With r²SCAN+rVV10, we obtain for an atomically thin sheet of BiSb$_3$SeTe$_5$ [Cm, monoclinic] (2 layers thick) an ionization potential of 4.9 eV.
Calculations on the GaAlSb$_2$(11-20) surface [R3m, rhombohedral] (8.8 Å thin film) with DFT (PBE) yield an ionization potential of 4.7 eV.
With DFT (PBEsol), we obtain for the hexagonal-diamond germanium(10-10) surface (H-capped slab of thickness 3.5 Å) an ionization potential of 4.8 eV.
With PBE+D3(BJ), we obtain for the (110) face of NaCl (common salt) (12.1 Å thin film) an ionization potential of 6.3 eV. In the lab, NaCl (Fm-3m) shows an ionisation energy of 8.54 eV (photoelectric threshold).
With DFT (PBE), we obtain for the Ga$_2$Al$_2$N$_3$P(11-20) surface [P3m1, trigonal] (5.0 Å thin film) an ionization potential of 5.2 eV.
Calculations on an atomically thin sheet of Al$_2$SeS [R3m, rhombohedral] (4 layers thick) with r²SCAN+D4 yield an ionization potential of 5.8 eV.
With r²SCAN+D3(BJ), we obtain for the orthorhombic calcium dichloride(010) surface [Pnnm, orthorhombic] (13.0 Å thin film) an ionization potential of 8.1 eV.
Calculations on an atomically thin sheet of BiSbSe$_3$ [R3m, rhombohedral] (1-layer) with hybrid DFT (HSE06) (remark: doubtful) yield an ionization potential of 6.0 eV.
Calculations on the tetragonal silicon(IV) sulfide(110) surface [I-42d, tetragonal] (12.0 Å thin film) with DFT (PBE) yield an ionization potential of 6.8 eV.
With HSE06@PBE, we obtain for the (0001) surface of α-quartz BeF2 [P3121] (5.2 Å film) an ionization potential of 11.4 eV.
Calculations on an atomically thin sheet of Sb$_2$Se$_3$ (diantimony triselenide) [Pnma, orthorhombic] (1-layer) with RPBE+D3 yield an ionization potential of 4.9 eV. In experiments on Sb2Se3 (orthorhombic, Pbnm setting, Pnma), the ionisation energy is 5.13 eV ((100) face, XPS valence band edge and secondary electron cut-off).
Calculations on the Ge$_5$Si(100) surface [Imm2, orthorhombic] (H-capped slab of thickness 4.0 Å) with DFT (PBE) yield an ionization potential of 5.0 eV.
Calculations on the (100) surface of Bi2O2S [I4/mmm] (3.8 Å film) with SCAN yield an ionization potential of 5.2 eV.
With hybrid DFT (HSE06), we obtain for the (110) face of CdTe (cadmium(II) telluride) (9.3 Å thin film) an ionization potential of 5.8 eV. When it is measured, the ionisation energy is 5.78 eV ((110) face, photothreshold).
Calculations on a (100) film of MgSiO3 (about 10 Å thick (on the ordered crystal's own axes)) with revTPSS yield an ionization potential of 6.5 eV.
With DFT (PBEsol), we obtain for the (0001) face of LuF$_3$ (lutetium(III) fluoride) [P-3c1, trigonal] (6.8 Å thin film) an ionization potential of 8.8 eV.
With DFT (PBE), we obtain for the Ga$_3$Al$_3$As$_2$PSb$_3$(10-10) surface [P31m, trigonal] (6.3 Å thin film) an ionization potential of 5.0 eV.
With hybrid DFT (HSE06), we obtain for the (11-20) surface of RbLi2H3 [P-3m1] (6.7 Å film) (remark: doubtful: the cells may differ in a second way, such as a distortion that only some of them made, so their differences needn't come from the stated change) an ionization potential of 4.1 eV.
Calculations on the antifluorite dipotassium monosulfide(111) surface (17.2 Å thin film) with DFT (r2SCAN) yield an ionization potential of 3.3 eV.
With DFT (PBE), we obtain for a (110) film of InBi (about 10 Å thick) an ionization potential of 4.1 eV.
With HSE06@PBE, we obtain for the Rb$_2$CaH$_4$(001) surface [I4/mmm, tetragonal] (14.6 Å thin film) an ionization potential of 4.8 eV.
With TPSS, we obtain for the zincblende mercury(II) selenide(110) surface [F-43m, cubic] (4.4 Å thin film) an ionization potential of 5.4 eV. In the lab, HgSe (F-43m) shows an ionisation energy of 5.8 eV (photoelectric threshold).
Calculations on the tetragonal γ-lithium aluminium oxide(001) surface (9.4 Å thin film) with HSE06@PBE yield an ionization potential of 7.7 eV.
Calculations on the (001) face of LaNbO$_4$ (lanthanum orthoniobate) [I4$_1$/a, tetragonal] (8.6 Å thin film) with optB88-vdW yield an ionization potential of 6.8 eV.